First-principles data

ZrNbGe2Sb2 [P4mm], neutral C_i, 24-atom supercell, referenced to the pure elements
functional: HSE06
remark: doubtful: it includes the strain energy of another functional's geometry
energy of formation: 2.40 eV

KNbO3 [Pm], Hf substituting for K, 1 in 6
functional: r2SCAN
remark: doubtful
energy of substitution: 0.31 eV

ordered In0.6Al0.4P(010) slab [Cm], 8.1-Å-thick slab
functional: PBEsol
conduction band minimum below the vacuum level: 4.13 eV

ordered Ga0.25Al0.75P0.5As0.5 [Amm2]
functional: HSE06
lattice parameter along the a axis: 3.939 Å
lattice parameter b: 7.876 Å
lattice constant c: 11.14 Å
ρ: 3.483 g/cm3
average nearest-neighbor distance: 2.398 Å
average distance from Ga to its 4 nearest neighbors: 2.416 Å

ZrAuIn(11-20) slab [P63mc], 4.6-Å-thick slab
functional: PBEsol
surface energy γ: 1.34 J/m²

CaHfIrGa [F-43m]
functional: PBEsol
remark: doubtful
me*: 0.74 m_e

6R-tantalum(IV) selenide, As_Ta (site 2 of 2), 1 out of 8
functional: rVV10+SOC
electronic density of states near the Fermi level (within about 0.4 eV): 0.402 states/eV per atom

NiAuSn3 [P21/c]
functional: N12
remark: doubtful: it includes the strain energy of another functional's geometry
ΔEf: -0.24 eV per atom

K4W2OCl10 [Fmmm], Br_Cl (3-fold site), 1 out of 20
functional: r2SCAN
lattice parameter along the a axis: 10.02 Å
lattice parameter b: 9.993 Å
lattice constant c: 17.82 Å
mean dopant–nearest-neighbour distance: 2.553 Å
per-atom volume change ΔV/V0: 0.933 %

hexagonal uranium disilicide(11-20) slab, 4.0-Å-thick slab
functional: HSE06
theoretical Eg: 0.00 eV

ordered Sn0.5Si0.125Ge0.375 [P3m1]
functional: PBEsol
electronic density of states near the Fermi level (within about 0.4 eV): 0.072 states/eV per atom
ΔH_mix relative to SnGe (P63/mmc) and SnSi (P63/mmc): 3.099 meV atom⁻¹

HfTaC2 [P4/nmm]
functional: MACE-MPA-0 (machine-learned potential)
ΔEf: -0.86 eV per atom

Ti5In3 [P63/mcm]
functional: PBEsol
electronic density of states near the Fermi level (within about 0.4 eV): 1.191 states/eV per atom

WPd4, (001)-cut slab, ca. 8 Å thick, outermost palladium exchanged for silver
functional: PBEsol
theoretical Eg: 0.00 eV

CrCo5, (100) film, about 7 Å thick ({110} on the underlying cubic axes)
functional: PBEsol
remark: doubtful
theoretical Eg: 0.00 eV

UCu2Ge2 [I4/mmm]
functional: PBEsol
theoretical Eg: 0.00 eV
lab value: band gap = 0 eV (ThCr2Si2 type, a metal, no gap)

rhombohedral barium bismuth oxide [R-3], Ta_Ba, 1 out of 8
functional: PBEsol
electronic density of states near the Fermi level (within about 0.4 eV): 0.137 states/eV per atom

Ni2Ru2Co4Si3Ge [Pm]
functional: PET-OMat-S (machine-learned potential)
B0: 205 GPa

NaLiPo [P4/nmm], neutral Va_Na, 24-atom supercell, referenced to the pure elements
functional: PBEsol
energy of formation: 2.12 eV

HfTi5NbN7 [Imm2]
functional: r2SCAN
ΔEf: -1.81 eV per atom

hafnium mononitride [P63/mmc]
functional: vdW-DF3-opt2
electronic density of states near the Fermi level (within about 0.2 eV): 0.130 states/eV per atom

ordered FeSi1.25Ge0.75 [C2]
functional: PET-OMat-S (machine-learned potential)
transverse wave speed cT in a polycrystalline solid: 3.420 km/s
Debye temperature ΘD from the average sound velocity: 454.1 K

TaRh2Al [P4/mmm], (110) surface, 6.1 Å film
functional: PBEsol
remark: doubtful
electronic density of states near the Fermi level (within about 0.2 eV): 0.690 states/eV per atom

LaC8 [P6/mmm], (10-11) surface, 9.5 Å film
functional: r2SCAN
surface energy γ: 1.56 J/m²

Sc3SiC [Pm-3m], As_Si, 1 out of 7
functional: r2SCAN+SOC
electronic density of states near the Fermi level (within about 0.4 eV): 0.454 states/eV per atom

Pd6Ge2As [P31m]
functional: r2SCAN+rVV10
electronic density of states near the Fermi level (within about 0.4 eV): 0.245 states/eV per atom

Y4ZnGa3 [Pmm2], neutral Zn_Y (next to 6 Ga and 1 Zn), 32-atom supercell, referenced to the pure elements
functional: r2SCAN+D3(BJ)-ATM
energy of formation: 2.14 eV

BaTlSb [P63mc], (11-20) surface, 9.7 Å film
functional: r2SCAN+SOC
E_vac − E_VBM: 3.43 eV

Sn2Te5(010) slab [C2/m], 4.3-Å-thick slab
functional: WC
conduction band minimum below the vacuum level: 3.79 eV

ZrIr2Pt [P4/mmm]
functional: r2SCAN
electronic density of states near the Fermi level (within about 0.4 eV): 0.497 states/eV per atom

Ga2SeTe2 [Cm]
functional: PBEsol
B0: 27 GPa
lab value: Ga2SeTe2 (defect zincblende, semi-periodic 2D vacancy structures, F-43m): bulk modulus = 40.5 GPa (powder, 300 K, high-pressure X-ray diffraction in diamond anvil cell)

ScRu2RhGa4 [R-3m]
functional: r2SCAN
electronic density of states near the Fermi level (within about 0.4 eV): 0.334 states/eV per atom